First-principles data

In2GaAsSb2 (space group P3m1), +0.75% biaxial strain in the (0001) plane; r²SCAN; computed band gap: 0.0 eV
Zn2HgAsI3 (space group Pm, #6); r²SCAN+D3(BJ) (remark: doubtful); mean electronic relative permittivity: 5.879; long-wavelength refractive index (mean over directions): 2.425
MgGaPO (space group Pca21, #29); GGA-PBEsol; hole mass (harmonic mean over directions): 2.265 m_e; shear modulus (Hill average): 38.60 GPa; Young's modulus (Hill average): 101.3 GPa; Poisson's ratio (Hill average): 0.313; longitudinal speed of sound in a polycrystal: 6.200 km/s
WC-type NbN (space group P-6m2, #187), at 7.5 GPa; GGA-PBEsol; elastic constant C33: 862.1 GPa; elastic constant C44: 251.9 GPa; Poisson's ratio (Hill average): 0.233; longitudinal speed of sound in a polycrystal: 9.013 km/s; transverse speed of sound in a polycrystal: 5.321 km/s; elastic Debye temperature: 803.6 K; vs lab value: NbN (hexagonal epsilon-NbN, P63/mmc) at ambient pressure: Poisson's ratio 0.272 (ceramic, 300 K, ultrasonic interferometry), longitudinal speed of sound 8.77 km/s (ceramic, 300 K, ultrasonic interferometry), transverse speed of sound 4.91 km/s (ceramic, 300 K, ultrasonic interferometry), Debye temperature 738 K (ceramic, 300 K, from elastic constants, ultrasonic interferometry)